Computed values

TiF₄ in C2/c; r²SCAN+rVV10; formation energy: -3.63 eV/atom [experiment: TiF4 (Pnma): formation enthalpy -1647 kJ/mol (at 298 K)]